Simulation summary

## Ga₃InAs₂Sb₂ (Pm)
PET-OMAD-S (machine-learned potential) results
formation energy from the elements: -0.2 eV per atom

## CSi₃ (R3m), neutral vacancy on the Si sublattice (VSi) (next to 3 C), 28-atom cell, Si-rich
MS2 results
remark: doubtful: it includes the strain energy of another functional's geometry
E_form: -1.9 eV

## HgCd₂STe₂ (Imm2)
HSE06@PBE results
calculated energy gap: 0.8 eV

## MoTe₂, freestanding sheet
rSCAN results
density of states within about 0.4 eV of the Fermi energy: 0.250 states/eV per atom

## Ba3SrZr4O12 (Im-3m)
DFT (PBE) results
volume per atom: 15 Å^3/atom

## InAl2GaAs3Sb (Cm), (010) surface, 6.2 Å film
PBE0@PBE results
VBM depth below vacuum: 5.8 eV

## ZnCdSe₂ (R3m), (112̄0) facet, 16.8 Å film
DFT-LDA results
calculated energy gap: 1.0 eV
observed: bulk ZnCdSe2 (alloy, F-43m): band gap = 2.1 eV (experimental value quoted from Adachi's 2009 compilation)

## TiWCN (P3m1)
MACE-MPA-0 (machine-learned potential) results
bulk modulus K: 294 GPa